Calculated properties

B4CuFe3Pr2 (space group #21) | PET-OMat-S (machine-learned potential) (remark: without LO-TO splitting) | ω_max(Γ) 617 cm^-1
S2Sc3Se (space group #71) | MACE-MPA-0 (machine-learned potential) (remark: without LO-TO splitting) | ω_max(Γ) 297 cm^-1
Cl4NaNbO (space group #5) | HSE06+D3(BJ) (remark: without LO-TO splitting) | ω_max(Γ) 745 cm^-1
LiO2Rb (space group #194) | DFT (r2SCAN) (remark: without LO-TO splitting) | ω_max(Γ) 884 cm^-1
TaNiB4 (space group Cmmm) | DFT-PBEsol (remark: without LO-TO splitting) | ω_max(Γ) 1084 cm^-1
Mg2SiO4 (dimagnesium silicate) (space group #164), (0001) biaxial strain, ε = +1% | DFT (r2SCAN) (remark: without LO-TO splitting) | ω_max(Γ) 983 cm^-1 [observed: unstrained Mg2SiO4 (Fd-3m): highest zone-centre phonon 834 cm⁻¹ (Raman)]
AlClS (space group #156), uniaxial [1-100] strain of +1.5% | HSE06+D3 (remark: without LO-TO splitting) | ω_max(Γ) 587 cm^-1
BiAlTe3 (space group P21/m) | DFT (r2SCAN) (remark: without LO-TO splitting) | ω_max(Γ) 390 cm^-1
Hf2V3Co (space group R-3m), -1% uniaxial strain along [11-20] | hybrid DFT (HSE06) (remark: without LO-TO splitting) | ω_max(Γ) 333 cm^-1
Na2PtSe2 (space group Cmc21), +2.4% uniaxial strain along [010], other dimensions held | DFT (r2SCAN) (remark: without LO-TO splitting) | ω_max(Γ) 223 cm^-1
ZrSe3 (zirconium triselenide) (space group #11) | HSE06+D3(BJ) (remark: without LO-TO splitting) | ω_max(Γ) 311 cm^-1 [observed: highest zone-centre phonon 302 cm⁻¹ (298 K, Ag mode, Raman)]
Al3InSb4 (space group #160) | DFT-PBEsol (remark: without LO-TO splitting) | ω_max(Γ) 320 cm^-1
Pb3SeSn2Te4 (space group #166), (11-20) biaxial strain, ε = +0.8% | hybrid DFT (HSE06) (remark: without LO-TO splitting) | ω_max(Γ) 136 cm^-1
NbPt (space group P4/nmm) | HSEsol (remark: without LO-TO splitting) | ω_max(Γ) 262 cm^-1
LiF (lithium fluoride) (space group #225), (110) biaxial strain, ε = -1.6% | DFT-PBEsol (remark: without LO-TO splitting) | ω_max(Γ) 362 cm^-1 [observed: unstrained LiF (Fm-3m): highest zone-centre phonon 305.2 cm⁻¹]
zinc-blende manganese monotelluride | PET-OMat-S (machine-learned potential) (remark: without LO-TO splitting) | ω_max(Γ) 172 cm^-1 [observed: MnTe (F-43m): highest zone-centre phonon 190 cm⁻¹ (film, 17 K, Raman scattering)]
Ga2In2SSe3 (space group #6) | r2SCAN+D4 (remark: without LO-TO splitting) | ω_max(Γ) 302 cm^-1
CuPd2Zn (space group #225), same cell size and shape as MgPd2Cu | DFT (r2SCAN) (remark: without LO-TO splitting) | ω_max(Γ) 186 cm^-1
BaF3Rb (space group #161) | DFT (r2SCAN) (remark: without LO-TO splitting) | ω_max(Γ) 360 cm^-1
AlBa2O5Tl (space group #74) | DFT-PBEsol (remark: without LO-TO splitting) | ω_max(Γ) 768 cm^-1
AuV5 (space group #65) | HISS (remark: without LO-TO splitting) | ω_max(Γ) 335 cm^-1
stannite-type CuInMn2Se4, (001) biaxial strain, ε = -2.25% | DFT (r2SCAN) (remark: without LO-TO splitting) | ω_max(Γ) 234 cm^-1
Rb2CsKAg4Te4 (space group C2/m) | DFT-PBEsol (remark: without LO-TO splitting) | ω_max(Γ) 153 cm^-1
BeMg3S4 (space group #121) | DFT-PBEsol (remark: without LO-TO splitting) | ω_max(Γ) 504 cm^-1
MgSnO3 (magnesium metastannate) (space group #11), uniaxial [010] strain of -2.4% | hybrid DFT (HSE06) (remark: without LO-TO splitting) | ω_max(Γ) 736 cm^-1
HfO2 (hafnium(IV) oxide) (space group #137), (100) biaxial strain, ε = -2.4% | DFT-PBEsol (remark: without LO-TO splitting) | ω_max(Γ) 687 cm^-1 [observed: unstrained HfO2 (monoclinic, P21/c): highest zone-centre phonon 774 cm⁻¹ (highest Raman-active mode, Raman spectroscopy)]
Cu5Ni (space group #10) | EAM (force field) (remark: without LO-TO splitting) | ω_max(Γ) 285 cm^-1
Bi4GeSTe6 (space group #164) | DFT (LDA) (remark: without LO-TO splitting) | ω_max(Γ) 208 cm^-1
BrGeI (space group #12) | DFT (LDA) (remark: without LO-TO splitting) | ω_max(Γ) 192 cm^-1
Au3BiSb2Sn6 (space group #12), uniaxial [001] strain of -0.75% | DFT (r2SCAN) (remark: without LO-TO splitting) | ω_max(Γ) 124 cm^-1
HfZrTiTeSe5 (space group P1) | rVV10 (remark: without LO-TO splitting) | ω_max(Γ) 234 cm^-1
CdZr2 (space group #194) | DFT (r2SCAN) (remark: without LO-TO splitting) | ω_max(Γ) 178 cm^-1